gamma-ZrH: theory against experiment

Lattice constant a: expt.: 3.243 Å (diffraction) | calculated: DFT-r2SCAN 3.253 Å; DFT-PBEsol 3.188 Å; DFT-PBE 3.229 Å
Lattice constant c: expt.: 4.97 Å (290 K, quoted from Zuzek et al.); 4.948 Å (diffraction) | calculated: DFT-PBE 5.024 Å; DFT-PBEsol 4.984 Å; DFT-r2SCAN 4.96 Å
Volume: expt.: 13.01 Å³/atom (diffraction) | calculated: MACE-MPA-0 (machine-learned potential) 13.06 Å³/atom; SevenNet-0 (machine-learned potential) 13.25 Å³/atom; PET-MAD-S 1.6 (machine-learned potential) 13.16 Å³/atom; DFT (LDA) 12.39 Å³/atom; r2SCAN+rVV10 13.01 Å³/atom; DFT-PBEsol 12.71 Å³/atom; SevenNet-l3i5 (machine-learned potential) 13.24 Å³/atom; rev-vdW-DF2 13.06 Å³/atom; DFT-r2SCAN 13.11 Å³/atom; rSCAN 13.07 Å³/atom; DFT-PBE 13.1 Å³/atom; PET-OMAD-S (machine-learned potential) 12.7 Å³/atom; revPBE 13.24 Å³/atom; PET-OMat-S (machine-learned potential) 13.08 Å³/atom